First-principles data

Hf4SiN3 in P63/mmc; r2SCAN; ratio of the second-greatest to the greatest of the three principal plasma energies 1; share of sunlight that a flat surface absorbs 32 %; transmittance of daylight through a film 10 nm thick 20 %; plasmonic quality −ε1/ε2 at 532 nm 0.78; reflectance at 532 nm 68 %; contrast of the reflectance between polarisations at 532 nm 5 points
KHgI3 in Pna21; HSE06; theoretical band gap 2.88 eV
Sc4GeSe2 in Cmcm, (130) surface; r2SCAN; surface energy 0.77 J/m2
Sc₃Sb₂Te in Immm; the Boltzmann equation for a metal (r²SCAN, scaled by Ziman's formula, with PBEsol's spin-orbit correction); phonon-limited resistivity at 77 K by Ziman's formula in r2SCAN, with any correction for spin-orbit coupling 2.94 μΩ cm
Rh₃Sb in Pm3̄m; r2SCAN; root-mean-square Fermi velocity 4.47 10⁵ m/s; plasma frequency along a 3.58 eV; plasma frequency along b 3.58 eV; plasma frequency along c 3.58 eV
Bi6MoO12 in R-3; r²SCAN+rVV10; net magnetic moment 0.00 μB/atom
ScIrO₄ in P2₁/c; Meep, on r²SCAN with the gap of HSE06; wire-grid extinction ratio at 248 nm 15.8 dB; wire-grid transmittance at 248 nm 52 %
Cs2NaBiCl6 in Fm-3m; r²SCAN+rVV10; volume 31.2 Å³/atom; vs lab value: volume = 31.87 Å³/atom (298 K, diffraction)
Pd₅Ag₂Sb in I4/mmm; r2SCAN; net magnetic moment 0.00 μB/atom
potassium oxalate (001) in Pbam; r²SCAN+rVV10; surface energy 0.47 J/m2
calcium indate in Fd3̄m; r²SCAN, of the electrons alone, at long wavelengths; birefringence 0.000; refractive index 1.927
BeGeSb₂ in I4̄2d; r²SCAN+rVV10; density 5.37 g/cm³; energy above competing phases 16 meV/atom; cohesive energy 3.36 eV/atom
Ru4Rh5 in I4/mmm, (301) surface; r2SCAN; surface energy 2.49 J/m2
CuZn₇ in Fm3̄m; r2SCAN; volume 13.7 Å³/atom
A15 tungsten; r2SCAN; volume 16.1 Å³/atom; vs lab value: volume = 16.42 Å³/atom (diffraction)
ScZr4N4 in I4/m; r²SCAN with the coupling to phonons; Sommerfeld coefficient γ in r2SCAN, with any correction for spin-orbit coupling 14.67 mJ/(mol K²)
YCu4Si3 in P4/mmm; r2SCAN; shear modulus 65 GPa; Young's modulus 166 GPa
NaLa5Mg4W4O24 in Cm, (001) surface; r2SCAN; surface energy 0.90 J/m2
tolovkite (IrSbS) in P213; r2SCAN; density 10.25 g/cm³; energy above competing phases -109 meV/atom; cohesive energy 4.77 eV/atom; vs lab value: density = 10.45 g/cm³ (pyrite type, 298 K, ordered, X-ray density)
CrB-type YGe (111); r²SCAN+rVV10; work function 3.79 eV
BaMg₂Cl₆ (21̄1̄2) in P3̄1m; r2SCAN; surface energy 0.28 J/m2
Ti₃SnN₂ in P6₃/mmc, double counting: following, bands: r2scan, kelvin: 600, wavelength: 5000; r²SCAN+DMFT at 600 K with no U on the anions, paramagnetic, from the conductivity under 0.5 eV; plasma energy of the conductivity under 0.5 eV by DMFT 4.65 eV
BaTm₂O₄ in Cmcm; Boltzmann equation in r²SCAN; share of the lattice thermal conductivity that is tunnelling between modes at 300 K by the Boltzmann equation in r2SCAN 4.50 %; ratio of the best direction's lattice thermal conductivity to the worst's at 300 K by the Boltzmann equation in r2SCAN 1.67; lattice thermal conductivity in its worst direction at 300 K by the Boltzmann equation in r2SCAN 6.18 W/(m K); mean width of the phonons, as a share of their frequency, at 300 K by the Boltzmann equation in r2SCAN 2.27 %; mean lattice thermal conductivity at 300 K by the Boltzmann equation in r2SCAN 7.65 W/(m K); mean lattice thermal conductivity in r2SCAN at 300 K in grains of 20 nm 3.45 W/(m K)
Sc₄ZrN₄ in C2/m; r2SCAN; bulk modulus 177 GPa
Hf₂CuGa₃ in P3m1; r2SCAN; volume 16.4 Å³/atom
BaMn₃O₆ (110) in C2/m; r2SCAN; surface energy 0.68 J/m2
TaSn₂ in Fddd; r2SCAN; shear modulus 52 GPa; Young's modulus 136 GPa
ScCrOTe2 in P-1; r2SCAN; density 5.60 g/cm³; energy above competing phases 139 meV/atom; cohesive energy 4.60 eV/atom
ScRu₆P₄ (112̄1) in P6̄m2; r2SCAN; surface energy 2.12 J/m2
SrSn₃S₄ in Pm, start: r²SCAN; G0W0 from r²SCAN; least direct gap by G0W0 from r2SCAN 1.43 eV; excess of the least direct gap over the band gap by G0W0 from r2SCAN 0.00 eV
TiV₂O₄ in Fd3̄m; Boltzmann equation in r²SCAN+U; mean width of the phonons, as a share of their frequency, in r2SCAN+U at 300 K 0.7 %
Au4(SO4)Te in P213; r2SCAN; net magnetic moment 0.00 μB/atom